{"compound": "w-BN", "space_group": "P63mc", "system": "-1.5% uniaxial strain along [0001]", "method": "non-SCC DFTB (tight binding)", "harmonic mean of the directional hole effective masses [m_e]": 0.796, "strain energy E_s [meV/atom]": 3.377, "applied uniaxial stress (σ > 0 for tension) [GPa]": -11.69}
{"compound": "orthorhombic GeS", "method": "GW (G₀W₀@PBEsol)", "calculated E_g [eV]": 1.39, "experiment": "band gap = 1.8 eV (orthorhombic)"}
{"compound": "Hg2ScSe3F", "space_group": "No. 187", "method": "DFT-PBEsol", "D_calc [g/cm3]": 8.425, "mean nearest-neighbour distance [Å]": 2.647, "lattice parameter a [Å]": 3.867, "c lattice constant [Å]": 10.68, "average distance from the Hg site to its 6 nearest neighbors [Å]": 2.823}
{"compound": "B2NP", "space_group": "No. 187", "method": "rev-vdW-DF2", "remark": "without LO-TO splitting", "highest Γ-point phonon frequency [cm^-1]": 1337}
{"compound": "Zn5SSe2Te2", "space_group": "No. 160", "method": "PET-MAD-S 1.6 (machine-learned potential)", "V/N [Å³/atom]": 24.3}
{"compound": "cristobalite-like GeSe2", "space_group": "No. 122", "method": "DFT-HSE06", "calculated direct band gap [eV]": 2.230, "experiment": "GeSe2 (P21/c): band gap = 2.74 eV (at an unstated temperature)"}
{"compound": "ZnMnS2", "space_group": "No. 187", "method": "DFT-PBEsol", "electronic DOS in a window of about ±0.2 eV centered on the Fermi energy [states/eV per atom]": 0.237, "mean magnitude of the group velocity on the Fermi surface [10⁵ m/s]": 2.212, "spin polarization ratio near the Fermi energy [%]": 0.40, "highest spin magnetic moment among all atomic sites [μB]": 4.256}
{"compound": "WO3", "space_group": "No. 221", "system": "+1% biaxial strain parallel to (110)", "method": "DFT-PBEsol", "lowest ω_opt(Γ) (< 0 if imaginary) [cm^-1]": -308.0}
{"compound": "Hg2ZnTe3", "space_group": "C2", "system": "+2% biaxial strain in the (100) plane, other dimensions held", "method": "PBE0@PBE", "calculated E_g [eV]": 1.52}
{"compound": "Au2BiSbSe4", "space_group": "Cc", "system": "on the lattice of Au2BiSbS4", "method": "DFT-PBE", "harmonic mean of the directional hole effective masses [m_e]": 0.698}
{"compound": "AlGa2P2Sb", "space_group": "No. 156", "method": "DFT-HSE06", "calculated E_g [eV]": 0.73}
{"compound": "Co4NbTi", "space_group": "No. 216", "system": "-0.75% biaxial strain parallel to (001)", "method": "DFT-PBE", "V/N [Å³/atom]": 12.4}
{"compound": "VBiS4", "space_group": "No. 187", "method": "DFT (LDA)", "net magnetization [μ_B/atom]": 0.08}
{"compound": "Mn2ScSbO6", "space_group": "No. 225", "method": "MACE-MPA-0 (machine-learned potential)", "remark": "not the ground state", "V/N [Å³/atom]": 13.0}
{"compound": "0D PbCs4I6", "method": "PET-OMAD-S (machine-learned potential)", "V/N [Å³/atom]": 49.4}
{"compound": "Ga3Ni9C", "space_group": "No. 123", "system": "+1.5% (001) biaxial strain, out-of-plane dimension fixed", "method": "PET-OMat-S (machine-learned potential)", "strain energy E_s [meV/atom]": 6.224, "mean in-plane stress σ_∥ (positive = tensile) [GPa]": 5.718}
{"compound": "Bi2SrO6", "space_group": "No. 162", "method": "MS2", "harmonic mean of the directional hole effective masses [m_e]": 4.114}
{"compound": "SbBr3", "space_group": "C2/m", "method": "HSE06@PBE", "calculated direct band gap [eV]": 2.861}
{"compound": "Ti2NbHf2C5", "space_group": "No. 44", "system": "+1% biaxial strain parallel to (001)", "method": "PET-OMat-S (machine-learned potential)", "V/N [Å³/atom]": 11.6}
{"compound": "CuLuF4", "space_group": "Cmmm", "system": "at 1 GPa", "method": "DFT-PBEsol", "V/N [Å³/atom]": 14.4}
{"compound": "beta-Si3N4", "method": "DFT-PBEsol", "harmonic mean of the directional hole effective masses [m_e]": 1.012}
{"compound": "AgNi", "space_group": "P3m1", "method": "EAM (force field)", "lowest ω_opt(Γ) (< 0 if imaginary) [cm^-1]": 57.74}
{"compound": "Ir2CoRuSi8", "space_group": "No. 99", "method": "MACE-MPA-0 (machine-learned potential)", "E_f [eV atom⁻¹]": -0.44}
{"compound": "Ag2LaLi", "space_group": "No. 123", "system": "uniaxial strain ε = -0.8% along [110]", "method": "LDA (VWN)", "calculated E_g [eV]": 0.00}